DFT results

ordered Zr0.5Ti0.5S2 [No. 11] was studied in MACE-MPA-0 (machine-learned potential), where its volume equals 19.5 Å³/atom.
Within PET-MAD-S 1.6 (machine-learned potential), K2HgAs [P63/mmc] is found to have a volume of 31.5 Å³/atom.
ordered Hg0.5Zn0.5S [No. 156] (-1.5% uniaxial strain along [11-20]) was studied in Stillinger-Weber (force field), where its volume equals 22.2 Å³/atom.
Within EAM (force field), Ti [No. 225] is found to have a volume of 17.9 Å³/atom. As measured, Ti (P63/mmc) has a volume of 17.66 Å³/atom (diffraction).